formula, symmetry, system, measured, functional, remark, result
Sn3CuNi2, No. 167, -, -, WC, doubtful: it includes the strain energy of another functional's geometry, formation enthalpy -0.23 eV/atom
RhMn3Ag2, No. 6, -, -, GAM, -, "near-Fermi-level density of states (DOS, window half-width ≈ 0.2 eV) 0.651 states/eV per atom; spin polarization near the Fermi level -21.10 %; maximum local spin moment 3.980 Bohr magnetons"
PdCo2Sn4, No. 12, "biaxial ε_∥ = +1.6%, (100) plane", -, r2SCAN meta-GGA, -, lattice parameter a 12.42 angstrom; cell parameter along the b axis 4.180 angstrom; unit-cell parameter c 5.244 angstrom; ρ_calc 8.797 g/cm^3; mean nearest-neighbour distance 2.647 angstrom; shortest Sn–neighbor distance in the first coordination shell 2.635 angstrom
TlMnF3, Pm-3m, +2% uniaxial strain along [001], "unstrained TlMnF3 (Pm-3m): ordered moment = 4.9 μB (for Mn, neutron powder diffraction)", DFT (PBEsol), -, "maximum local spin moment 4.479 Bohr magnetons; magnetocrystalline anisotropy energy (MAE, easy axis positive) -0.002 meV atom⁻¹; K_MCA (> 0 for an easy axis) -0.021 MJ/m³; orbital moment of the most magnetic element 0.000 Bohr magnetons; elastic strain energy 1.202 meV atom⁻¹; uniaxial tensile stress (negative in compression) 1.522 GPa"
Cu4AgAl5, No. 123, -, -, MVS, -, "near-Fermi-level density of states (DOS, window half-width ≈ 0.2 eV) 0.283 states/eV per atom"
IrRu3, C2/m, -, -, DFT (PBEsol), -, "near-Fermi-level density of states (DOS, window half-width ≈ 0.2 eV) 0.952 states/eV per atom; ⟨v_F⟩ 6.344 10⁵ m/s"
Ba3SnTe4, No. 25, -, -, SevenNet-0 (machine-learned potential), -, formation enthalpy -1.46 eV/atom
B2 TiRu, -, -, -, AM05, -, "near-Fermi-level density of states (DOS, window half-width ≈ 0.2 eV) 0.248 states/eV per atom; ⟨v_F⟩ 7.383 10⁵ m/s"